MgAuP (P63/mmc) was studied in revTPSS (remark: doubtful: it includes the strain energy of another functional's geometry), where its formation energy from the elements equals -0.25 eV atom⁻¹.
Within GGA-PBEsol, Mo3B4 (Immm) is found to have a formation energy from the elements of -0.49 eV atom⁻¹.
Measurements on PtGe (Pnma) find a formation enthalpy of -90.79 kJ/mol (direct synthesis calorimetry). Within optB88-vdW, PtGe (P63/mmc) is found to have a formation energy from the elements of -0.32 eV atom⁻¹.
Within GGA-PBEsol, Pd2AgCu3 (P4/mmm) is found to have a formation energy from the elements of -0.06 eV atom⁻¹.
Ge3InO (Cmcm) was studied in GGA-PBEsol, where its formation energy from the elements equals -0.12 eV atom⁻¹.
NaAg3VTe4 (P-43m) was studied in DFT-LDA (remark: doubtful: it includes the strain energy of another functional's geometry), where its formation energy from the elements equals -0.15 eV atom⁻¹.
Within RPA@r2SCAN, B2Sc3N4P (I-4m2) is found to have a formation energy from the elements of -0.96 eV atom⁻¹.
Within PET-OMat-S (machine-learned potential), MnCo2Ni (I-4m2) is found to have a formation energy from the elements of 0.03 eV atom⁻¹.